According to rSCAN, TiPt$_{2}$Se$_{4}$Te$_{2}$ [C2/m] (remark: doubtful: so small a gap may close between the k-points) has a calculated band gap of 0.1 eV.
According to DFT (LDA), TiNbAl2 [P3m1] has a calculated band gap of 0.0 eV.
According to DFT-PBE, ScInO3 [R32] has a calculated band gap of 2.8 eV.
According to vdW-DF, Au2InAl3 [Fmm2] (remark: doubtful: it relaxed to a cell whose proportions differ from the given one's by over 8%) has a calculated band gap of 0.0 eV.
At the DFT-PBE level, FeGeSi [Ima2] (spins alternating (110) planes) shows a calculated band gap of 0.0 eV.
At the rev-vdW-DF2 level, NbWS$_{2}$Te$_{2}$ [P$\bar{6}$m2] shows a calculated band gap of 0.0 eV.
At the HSE03 level, 1T-ZrTe2 [P-3m1] shows a calculated band gap of 0.0 eV.
At the DFT-HSE06 level, GeSiO$_{4}$ [Cmmm] (+3.38% shear strain between [001] and [100]) shows a calculated band gap of 5.1 eV.
According to revPBE, CdHgTe$_{2}$ [P$\bar{4}$m2] (+2% uniaxial strain along [100]) (remark: doubtful: the gap is so narrow that the bands may be crossed or inverted) has a calculated band gap of 0.0 eV.
At the DFT-PBEsol level, PbZn$_{2}$PAs [P4mm] shows a calculated band gap of 0.0 eV.
According to PBE0@PBE, PbSi5N8 [Pm] has a calculated band gap of 3.5 eV.
According to GW (G0W0@PBE), SnO$_{2}$ (tin dioxide) [Fd$\bar{3}$m] has a calculated band gap of 4.5 eV. Experiment gives SnO2 (rutile, P42/mnm) a band gap of 3.59 eV.
According to DFT-HSE06, antifluorite potassium telluride has a calculated band gap of 2.6 eV.
According to DFT (LDA), Ni$_{4}$SiGe$_{3}$ [Pm] (+0.5% uniaxial strain along [100]) has a calculated band gap of 0.0 eV.
According to DFT-r2SCAN, GeSi$_{5}$C$_{6}$ [P3m1] (on the lattice of SnSi5C6) has a calculated band gap of 2.1 eV.
According to DFT (LDA), GeO (germanium monoxide) [P4/nmm] has a calculated band gap of 0.7 eV.
According to HSE06@PBE, Pb$_{2}$MgMoO$_{6}$ [C2/m] has a calculated band gap of 2.7 eV.
At the DFT-r2SCAN level, Ti4Nb2CN5 [P-3m1] shows a calculated band gap of 0.0 eV.
At the MS2 level, willemite-II silicon nitride [I$\bar{4}$3d] shows a calculated band gap of 4.5 eV. Measurements on Si3N4 (amorphous) find a band gap of 5.0 eV (approximate value).
At the rVV10 level, V$_{3}$MoSe$_{8}$ [P$\bar{6}$m2] shows a calculated band gap of 0.0 eV.
According to DFT-HSE06, HgMgS2 [P3m1] has a calculated band gap of 1.7 eV.
According to DFT-PBE, MgZnO$_{2}$ [R$\bar{3}$m] (-2% biaxial strain in the (0001) plane) has a calculated band gap of 2.5 eV. Experimentally, MgZnO2 (alloy, P63mc) has a band gap of 4.5 eV (film).
According to RPBE, Pt$_{5}$RuGe$_{2}$Si [Pm] (+2% biaxial strain in the (100) plane) has a calculated band gap of 0.0 eV.
At the DFT-PBE level, an isolated sheet of TiMo$_{3}$S$_{6}$Se$_{2}$ (+3% biaxial strain in its plane) (remark: doubtful: the gap is so narrow that the bands may be crossed or inverted) shows a calculated band gap of 0.1 eV.